Calculated properties

compound & symmetry & system & observed & theory & remark & result \\
\hline
(010)-oriented In$_{3}$AsS$_{3}$ surface & No. 8 & 4.0 Å thick film & - & r²SCAN+rVV10 & - & theoretical smallest direct gap 1.918 eV \\
CsBeBr$_{3}$ & No. 36 & - & - & TM & - & electron effective mass 0.37 m_e \\
(001)-oriented β-antimony(III) oxide surface & - & 10.8 Å thick film & bulk Sb2O3 (Pccn): band gap 3.32 eV (powder, UV-Vis diffuse reflectance) & DFT-PBEsol & - & theoretical band gap 1.88 eV \\
GdInO3 & P63cm & - & - & DFT-HSE06 & doubtful: it includes the strain energy of another functional's geometry & formation energy -2.65 eV/atom \\
Ba$_{2}$GaSn$_{6}$ & No. 225 & - & - & optB88-vdW & doubtful & density of states within about 0.2 eV of the Fermi level 0.403 states/eV per atom \\
WSi & No. 129 & arsenic at the silicon position (As$_{Si}$), substitution level 1/16 & - & DFT-HSE06 & - & density of states within about 0.4 eV of the Fermi level 0.235 states/eV per atom \\
ScTi$_{7}$Mo$_{2}$Al$_{6}$ & No. 5 & - & - & PET-OMAD-S (machine-learned potential) & - & transverse speed of sound in a polycrystal 3.114 km/s; elastic Debye temperature 413.0 K \\
Ti7Al6 & R-3m & neutral Ti vacancy (15-fold site), 52-atom cell, Al-rich & - & BEEF-vdW & doubtful: it includes the strain energy of another functional's geometry & formation energy 3.03 eV \\
SiCO$_{4}$ & No. 1 & - & - & DFT-r2SCAN & doubtful & hole mass (harmonic mean over directions) 4.075 m_e \\
Mg$_{2}$Pb$_{5}$S$_{7}$ & No. 12 & - & - & TASK & - & theoretical widest gap near the Fermi level 1.083 eV; theoretical gap between filled and empty levels 1.083 eV \\
HfPtS$_{3}$Se & No. 6 & - & - & MS-PBEl & doubtful: it includes the strain energy of another functional's geometry & formation energy -0.86 eV/atom \\
InGa$_{4}$Al$_{3}$Sb$_{8}$ & No. 8 & arsenic at the antimony position (As$_{Sb}$) (site 2 of 8), substitution level 1/24 & - & DFT-HSE06 & - & substitution energy -0.49 eV \\
(100)-oriented K2NiF4-type dicalcium silicate surface & No. 139 & 7.1 Å thick film & - & DFT-HSE06 & - & surface energy 1.19 J/m2 \\
Zr$_{3}$NbCu$_{2}$ & No. 123 & - & - & r²SCAN+SOC & - & density of states within about 0.4 eV of the Fermi level 1.120 states/eV per atom \\
YZrZn & No. 63 & neutral zinc vacancy (V$_{Zn}$), 36-atom cell, μ$_{i}$ = μ$_{i}$(pure element) & - & DFT-r2SCAN & - & formation energy 1.45 eV \\
ordered Hf$_{0.5}$Zr$_{0.5}$Ag & - & slab model of the (110) surface, thickness ~7 Å, Nb replacing the outermost Zr atoms & - & DFT-PBEsol & - & density of states within about 0.2 eV of the Fermi level 0.821 states/eV per atom \\